DFT results

[r2SCAN meta-GGA] rhombohedral Mg2NiCu3 [R-3m]: atomic volume = 14 Å3/atom
[r2SCAN meta-GGA] monoclinic Y3Pd2Ge4 [C2/m]: atomic volume = 21 Å3/atom
[r2SCAN meta-GGA] orthorhombic Gd3InS6 [Pnnm]: atomic volume = 22 Å3/atom
[r2SCAN+U] monoclinic BaZnMoF7 [P21/c]: atomic volume = 14 Å3/atom
[r2SCAN meta-GGA] monoclinic Cd3PtO2(BO3)2 [C2/m]: atomic volume = 12 Å3/atom
[r2SCAN meta-GGA] tetragonal K2OsO2Cl4 [I4/mmm]: atomic volume = 24 Å3/atom [measured: volume 23.76 Å³/atom (diffraction)]
[r2SCAN+U] monoclinic Na3Cu2SbO6 [C2/m]: atomic volume = 11 Å3/atom
[r2SCAN meta-GGA] Y3Ni4Sn4 [Immm]: atomic volume = 21 Å3/atom
[r2SCAN+U] trigonal NaTlPuF6 [P-31c]: atomic volume = 20 Å3/atom
[r2SCAN+rVV10] Cs2LiHgBr5 [Cmc21]: atomic volume = 36 Å3/atom
[r2SCAN meta-GGA] tetragonal Mg4NiPd [P4/mmm]: atomic volume = 17 Å3/atom
[r2SCAN+rVV10] C12H14CaN2O8 [C2/m]: atomic volume = 9 Å3/atom